Simulation summary

Crystal & Symmetry & System & Theory & Remark & Result & observed \\
\hline
BiScBa$_{2}$O$_{6}$ & R$\bar{3}$ & +1% biaxial strain in the (0001) plane & PBEsol & - & lowest optical phonon at the zone centre (negative if imaginary) 44.05 cm⁻¹ & - \\
Zn$_{2}$CdMg$_{2}$O$_{5}$ & R3m & - & PBEsol & - & lowest optical phonon at the zone centre (negative if imaginary) 45.16 cm⁻¹ & - \\
YCd2SbO6 & R3 & +0.75% shear strain between [0001] and [11-20] & HSE06 & - & lowest optical phonon at the zone centre (negative if imaginary) 88.39 cm⁻¹ & - \\
RuMoTi$_{2}$ & Fm$\bar{3}$m & - & PET-OMAD-S (machine-learned potential) & - & lowest optical phonon at the zone centre (negative if imaginary) 182.2 cm⁻¹ & - \\
Ni$_{2}$NbSi$_{3}$ & P$\bar{4}$m2 & - & PBEsol & - & lowest optical phonon at the zone centre (negative if imaginary) 146.7 cm⁻¹ & - \\
Cd2MgS3 & Imm2 & - & PBEsol & - & lowest optical phonon at the zone centre (negative if imaginary) 54.27 cm⁻¹; mean lattice thermal conductivity at 300 K 9.361 W/(m K); mean lattice thermal conductivity at 300 K with a single isotope of each element 9.639 W/(m K) & - \\
GaIn3As4 & P-3m1 & +3% shear strain between [1-100] and [0001] & PBEsol & - & lowest optical phonon at the zone centre (negative if imaginary) 40.80 cm⁻¹ & - \\
Mo$_{3}$NbC$_{2}$N$_{2}$ & P$\bar{3}$m1 & - & PBEsol & - & lowest optical phonon at the zone centre (negative if imaginary) 139.5 cm⁻¹ & - \\
Co$_{2}$LuGe$_{2}$ & I4/mmm & +3% uniaxial strain along [001] & HISS & - & lowest optical phonon at the zone centre (negative if imaginary) 104.7 cm⁻¹ & - \\
Al$_{4}$InNAs$_{4}$ & R3m & on the lattice of InGa4NAs4 & GFN1-xTB (tight binding) & - & lowest optical phonon at the zone centre (negative if imaginary) 27.41 cm⁻¹ & - \\
Pb$_{2}$MgS$_{2}$Se & I4/mmm & - & PET-OMAD-S (machine-learned potential) & - & lowest optical phonon at the zone centre (negative if imaginary) 33.20 cm⁻¹ & - \\
Rb4ClBr3 & Pm-3m & - & HSE06 & - & lowest optical phonon at the zone centre (negative if imaginary) 34.65 cm⁻¹ & - \\
Mg3ZnSi2O8 & Cm & +3% uniaxial strain along [001] & rigid-ion Morse (force field) & - & lowest optical phonon at the zone centre (negative if imaginary) 76.19 cm⁻¹ & - \\
Mo$_{2}$SnS$_{5}$Se & Cm & - & r2SCAN+rVV10 & - & lowest optical phonon at the zone centre (negative if imaginary) 78.43 cm⁻¹ & - \\
SnS$_{2}$ & P2$_{1}$/c & - & r2SCAN+D3(BJ) & - & lowest optical phonon at the zone centre (negative if imaginary) 40.74 cm⁻¹ & - \\
CoIrMoW & Pmmm & - & r2SCAN & - & lowest optical phonon at the zone centre (negative if imaginary) 124.0 cm⁻¹ & - \\
BiMgCaCl & R$\bar{3}$m & - & PBEsol+D3(BJ) & - & lowest optical phonon at the zone centre (negative if imaginary) 47.75 cm⁻¹ & - \\
Pt$_{2}$TiS$_{2}$Se$_{4}$ & P3m1 & -1.5% biaxial strain in the (0001) plane, other dimensions held & rVV10 & - & lowest optical phonon at the zone centre (negative if imaginary) 28.85 cm⁻¹ & - \\
ScAl4P5 & I-4 & - & r2SCAN & - & lowest optical phonon at the zone centre (negative if imaginary) 138.2 cm⁻¹ & - \\
ordered Sn$_{0.25}$Si$_{0.75}$ & P$\bar{6}$m2 & +0.5% uniaxial strain along [0001] & PBEsol & - & lowest optical phonon at the zone centre (negative if imaginary) 47.30 cm⁻¹; mean lattice thermal conductivity at 300 K 32.20 W/(m K); lattice thermal conductivity across the c axis at 300 K 38.52 W/(m K); lattice thermal conductivity along the c axis at 300 K 19.55 W/(m K); mean lattice thermal conductivity at 300 K with a single isotope of each element 34.92 W/(m K) & - \\
tetragonal TiPbO$_{3}$ & - & -1% biaxial strain in the (110) plane & PBEsol & - & lowest optical phonon at the zone centre (negative if imaginary) 90.27 cm⁻¹; mean lattice thermal conductivity at 300 K 5.000 W/(m K); lattice thermal conductivity across the c axis at 300 K 5.680 W/(m K); lattice thermal conductivity along the c axis at 300 K 3.639 W/(m K); mean lattice thermal conductivity at 300 K with a single isotope of each element 5.011 W/(m K) & unstrained TiPbO3 (P4mm): thermal conductivity = 2 W/(m K) (single crystal), thermal conductivity = 5.03 W/(m K) (300 K) \\
Cr$_{2}$PbO$_{6}$ & P$\bar{3}$1m & - & r2SCAN & - & lowest optical phonon at the zone centre (negative if imaginary) -219.3 cm⁻¹ & - \\
InCu & P6$_{3}$/mmc & -1.5% uniaxial strain along [1-100] & HSE06 & doubtful: the k-mesh, or the interpolation on it, may be too coarse & lowest optical phonon at the zone centre (negative if imaginary) 98.98 cm⁻¹ & - \\
Ga$_{2}$Ru & Fddd & at 3 GPa & PET-OMat-S (machine-learned potential) & - & lowest optical phonon at the zone centre (negative if imaginary) 76.08 cm⁻¹ & - \\
BiNb$_{2}$K$_{3}$O$_{9}$ & P$\bar{3}$m1 & - & MACE-MPA-0 (machine-learned potential) & - & lowest optical phonon at the zone centre (negative if imaginary) -31.05 cm⁻¹ & - \\
KAu2PSe4 & I222 & at a pressure of 1.5 GPa & HSE06 & - & lowest optical phonon at the zone centre (negative if imaginary) 20.10 cm⁻¹ & - \\
ordered Si$_{0.125}$Ge$_{0.875}$ & P$\bar{4}$m2 & - & r2SCAN & - & lowest optical phonon at the zone centre (negative if imaginary) 74.64 cm⁻¹ & - \\
rock-salt TaC & Fm-3m & -0.5% biaxial strain in the (110) plane & r2SCAN & - & lowest optical phonon at the zone centre (negative if imaginary) 541.1 cm⁻¹ & - \\
Mn$_{2}$YSi$_{2}$ & I4/mmm & on the lattice of ScMn2Si2 & PET-OMat-S (machine-learned potential) & - & lowest optical phonon at the zone centre (negative if imaginary) 191.1 cm⁻¹ & - \\
3R graphite (C) & - & - & LDA & - & lowest optical phonon at the zone centre (negative if imaginary) 880.8 cm⁻¹ & - \\
VW$_{3}$Si$_{2}$C$_{6}$ & P3m1 & - & MACE-MPA-0 (machine-learned potential) & - & lowest optical phonon at the zone centre (negative if imaginary) -32.47 cm⁻¹ & - \\
SnMgNa$_{2}$Se$_{4}$ & I$\bar{4}$ & at 0.5 GPa & r2SCAN & - & lowest optical phonon at the zone centre (negative if imaginary) 56.24 cm⁻¹; mean electronic relative permittivity 4.556; long-wavelength refractive index (mean over directions) 2.134; birefringence (extraordinary less ordinary index) 0.001 & - \\